Calculated properties

Au3TaTe4 (P-43m)
functional: DFT (r2SCAN)
remark: doubtful: two programs disagree under PBEsol
mean linear thermal expansion coefficient at 300 K: 11.68 10⁻⁶/K

ordered In0.5Al0.25Ga0.25Te (I-42m)
functional: MACE-MPA-0 (machine-learned potential)
formation energy: -0.4 eV per atom

rock-salt SrS (Fm-3m), +1.6% uniaxial strain along [111]
functional: DFT (r2SCAN)
volume: 28 Å³ per atom
lab value: unstrained SrS (Fm-3m): volume = 27.26 Å³/atom (diffraction)

AgCuAl2 (Cmme), in the IrCuAl2 lattice
functional: DFT (LDA)
density of states within about 0.2 eV of the Fermi level: 0.321 states/eV per atom

ZrTaWMo (Pm)
functional: DFT (LDA)
density of states within about 0.2 eV of the Fermi level: 0.991 states/eV per atom
mean Fermi velocity: 4.454 10⁵ m/s

Sr2IrAgC (P4/mmm)
functional: MACE-MPA-0 (machine-learned potential)
shear modulus (Hill average): 26.90 GPa
Young's modulus (Hill average): 69.99 GPa
elastic constant C11: 93.82 GPa
elastic constant C12: 19.99 GPa
elastic constant C13: 20.78 GPa
elastic constant C33: 272.3 GPa

IrPd3 (I4/mmm)
functional: DFT (r2SCAN)
resistivity from phonons at 300 K (in the basal plane): 11.63 μΩ cm
resistivity from phonons at 300 K (along c): 24.45 μΩ cm
electron-phonon coupling constant λ: 0.307
electrons' mean free path at 300 K: 6.185 nm

monoclinic InVO4 (C2/m)
functional: DFT (r2SCAN)
remark: without LO-TO splitting
highest zone-center phonon frequency: 975 cm⁻¹
lab value: InVO4 (Cmcm): highest zone-centre phonon = 918 cm⁻¹ (Raman)

IrPtCu2Al4 (P3m1)
functional: HISS+SOC
density of states within about 0.2 eV of the Fermi level: 0.223 states/eV per atom

Cd3Nd (Fm-3m)
functional: DFT (PBEsol)
remark: not the ground state
density: 8.648 g/cm³
mean distance to the nearest neighbour: 3.108 Å
lattice constant a: 7.178 Å
mean distance from Cd to its 8 nearest neighbours: 3.108 Å
lab value: a = 7.169 Å (powder X-ray diffraction)

2H-ScCuO2
functional: DFT (r2SCAN)
volume: 13 Å³ per atom
lab value: volume = 12.74 Å³/atom (290 K, diffraction)

SnSi2 (I4_1/amd), -2.25% biaxial (001) strain at constant perpendicular cell length
functional: r2SCANh
remark: doubtful
computed band gap: 0.7 eV

Pt2CuZn (Cmmm)
functional: DFT (r2SCAN)
density of states within about 0.2 eV of the Fermi level: 0.364 states/eV per atom
mean Fermi velocity: 7.082 10⁵ m/s
Drude plasma energy (mean over directions): 6.584 eV
resistivity times mean free path, ρλ (mean over directions): 9.523 10⁻¹⁶ Ω m²

ordered Cs0.5Rb0.5LiS (P4mm)
functional: DFT (r2SCAN)
hole mass (harmonic mean over directions): 1.179 m_e

TiAu5 (P-62m), in the ScAu5 lattice
functional: PBEsol+DMFT
largest lasting moment of a d shell in the paramagnet: 0.394 μB
largest instantaneous moment of a d shell: 1.694 μB
mass enhancement of the quasiparticles: 1.227

Ga2GeSe (I-42d)
functional: PBEsol+D3(BJ)
mean electron effective mass: 0.03 electron masses

Mn5Ir (C2/m)
functional: DFT (PBEsol)
remark: not the ground state
lowest optical phonon at the zone centre (negative if imaginary): 113.5 cm⁻¹

KBaSb (F-43m)
functional: DFT (PBEsol)
formation energy: -0.8 eV per atom

ordered KCaI0.5Br2.5 (Amm2)
functional: DFT (r2SCAN)
computed band gap: 4.3 eV

MnFeAl4 (P4/mmm)
functional: DFT (r2SCAN)
net magnetic moment: 0.4 μB per atom

zinc-blende ZnSe (F-43m), [110]–[001] shear strain: +3.6%
functional: DFT (r2SCAN)
mean distance to the nearest neighbour: 2.440 Å
shortest distance from Zn to its first shell of neighbours: 2.440 Å
longest distance from Zn to its first shell of neighbours: 2.467 Å

LuScAs2O8 (I-4m2), [001]–[100] shear strain: +4.5%
functional: DFT (LDA)
energy relative to the unstrained cell: 5.840 meV/atom
shear stress: 3.511 GPa

ZnCN2 (I-42d), -1.5% uniaxial strain along [110], other dimensions held
functional: hybrid DFT (HSE06)
computed smallest direct gap: 5.309 eV
energy relative to the unstrained cell: 0.891 meV/atom
uniaxial stress, positive in tension: -1.436 GPa

ordered Mg0.5Cd0.25Zn0.25O (I-42m)
functional: hybrid DFT (HSE06)
bulk modulus: 124 GPa

Hf2NbIn (P4/mmm)
functional: OFR2
remark: doubtful
mean Fermi velocity: 3.764 10⁵ m/s

γ′-TaCo3, ε_biax = +0.75% in the (001) plane
functional: EAM (force field)
volume: 12 Å³ per atom
lab value: unstrained TaCo3 (Pm-3m): volume = 12.36 Å³/atom (diffraction)

CdAs2 (I4_122)
functional: DFT (r2SCAN)
computed band gap: 0.6 eV
lab value: band gap = 1.0 eV (tetragonal)

D022 Mn3Ge
functional: DFT (r2SCAN)
remark: not the ground state; doubtful
volume: 12 Å³ per atom

Ga2AlP2Sb (Cm)
functional: DFT (PBEsol)
formation energy: -0.3 eV per atom

Ba2La2O2Se3 (C2/m)
functional: DFT (r2SCAN)
highest zone-centre vibration of the computed cell: 522.7 cm⁻¹

TiZr2S3Se3 (P3m1)
functional: rVV10
volume: 23 Å³ per atom

AgBGeO4 (I-4)
functional: DFT (PBEsol)
remark: doubtful: two programs disagree under PBEsol
lattice thermal conductivity across the c axis at 300 K: 4.261 W/(m K)